Calculated properties

## Fr3KBr4 (Cmmm), -1.5% uniaxial strain along [010]
DFT (PBEsol) results
computed lowest direct band-gap energy E_dir: 3.765 eV

## GaS (R-3m), +2% biaxial strain in the (10-10) plane, other dimensions held
vdW-DF results
computed lowest direct band-gap energy E_dir: 1.686 eV
measured: GaS (3-layer polytype, R-3m): band gap = 2.55 eV (film, room-temperature photoluminescence)

## triclinic O4PdPtRb2 (P1)
SevenNet-0 (machine-learned potential) results
VRH shear modulus G: 11.65 GPa
isotropic Young's modulus in the Voigt–Reuss–Hill (VRH) scheme: 31.05 GPa
maximum zone-centre phonon frequency ω_max of the modelled cell: 545.0 cm⁻¹
relative energy vs. Amm2 ordering: 4.865 meV per atom
Poisson's ratio (Hill): 0.332
polycrystalline longitudinal sound velocity: 3.067 km/s

## Pt7Pd2 (P-62m)
DFT (PBEsol) results
lowest optical phonon frequency at Γ (imaginary shown as negative): -55.41 cm⁻¹